First-principles data

Compound & Symmetry & System & measured & Functional & Remark & Result \\
\hline
RhCuAg$_2$ & Cmmm & - & - & LDA & doubtful: it includes the strain energy of another functional's geometry & E$_{mix}$ (ref. RhCu$_3$ and RhAg$_3$, both Cmmm) 74.66 meV per atom \\
ordered Cd$_{0.5}$Hg$_{0.5}$Te(11-20) surface & P3m1 & 9.2 Å thick layer & - & PBEsol & - & surface formation energy 0.19 J/m^2 \\
WZ InP & - & - & InP (P63mc): band gap 1.42 eV (nanostructure, 300 K, photoluminescence) & PBEsol+D3 & - & theoretical smallest direct gap 0.519 eV \\
Al$_2$CS & R3m & - & - & PBEsol & - & mean high-frequency relative permittivity 7.170 \\
theta-Al$_2$O$_3$(100) surface & C2/m & 17.0 Å thick layer & Al2O3 (phase not stated): mean surface energy 0.905 J/m² (polycrystal) & PBE+D3(BJ) & doubtful: it includes the strain energy of another functional's geometry & surface formation energy 0.92 J/m^2 \\
V2MnCo & P4/mmm & (110) surface, 6.1 Å film & - & PBEsol & - & electronic DOS in a window of about ±0.2 eV centered on the Fermi energy 0.880 states/eV per atom; spin polarization near the Fermi level 18.90 %; maximum site-projected spin moment 0.732 μB \\
Sr$_3$Ca$_3$Au$_2$Hg$_2$ & Amm2 & - & - & PBE+D3 & doubtful: it includes the strain energy of another functional's geometry & ΔH$_f$ -0.53 eV/atom \\
Bi$_2$Te$_2$Se & R3m & free-standing 2D crystal, 1-layer slab & - & PBE+D3(BJ) & doubtful & electron affinity 4.22 eV \\
Zn6S5Se & P3m1 & neutral Zn vacancy (site 2 of 6), 36-atom cell & - & PBEsol & doubtful: the moment doesn't fit the electron count, so bands are partly filled on this k-mesh & net spin magnetisation per cell 0.529 μB; maximum site-projected spin moment 0.054 μB \\
MoReNi$_4$(100) surface & C2/m & 3.8 Å thick layer & - & PBE & - & mean distance to the closest neighbouring atom 2.529 Å; slab thickness between the outermost nuclei 2.505 Å; shortest interatomic contact 2.505 Å \\
WMoSe4 & Pmmn & sheet, 1 layer & - & PBE+D3(BJ) & - & valence band maximum below the vacuum level 5.17 eV \\
LiPd$_2$Sb & Fm-3m & Li$_\text{Sb}^{0}$, 32-atom supercell & - & r2SCAN & - & electronic DOS in a window of about ±0.4 eV centered on the Fermi energy 0.390 states/eV per atom \\
NbP & I4$_1$md & Nb$_\text{i}^{0}$, P-rich environment, 36 atoms per supercell & - & optB86b-vdW & doubtful: it includes the strain energy of another functional's geometry & formation enthalpy 8.31 eV \\
reidite (ZrSiO$_4$) & - & Ta$_\text{Zr}$, sublattice concentration 1/4 & undoped ZrSiO4 (phase not stated): band gap 6.5 eV & HSE06@PBE & - & theoretical largest gap near E$_F$ 3.883 eV; theoretical highest occupied to lowest unoccupied eigenvalue gap 2.276 eV; net spin magnetisation per cell 1 μB; maximum site-projected spin moment 0.732 μB \\
ordered Ge$_{0.25}$Si$_{0.75}$ & Pmn2$_1$ & - & - & PBEsol & - & lattice constant a 3.890 Å; b lattice parameter 7.774 Å; unit cell dimension c 5.494 Å \\
MoSeTe & P6$_3$mc & free-standing 2D crystal, 2L & - & PBE+D3(BJ) & doubtful & electron affinity 4.70 eV \\